Computed values

2H β-CuCNS / HSE06 hybrid DFT / theoretical band gap Eg 3.5 eV; vs experiment: band gap 3.6 eV
In7P4As3 [R3m], ordered R3m structure with 43% unlike-atom pairs / DFT (PBEsol) / average volume per atom 27 Å³/atom
Ba2ScS4 [I4/mmm] / TM (remark: doubtful: the average over energy may be far from the value at the Fermi level itself, and can even change the other way) / N(E) within ~0.2 eV of EF 1.074 states/eV per atom
AgAlS2 [P3m1] / r2SCAN meta-GGA / bulk modulus 85 GPa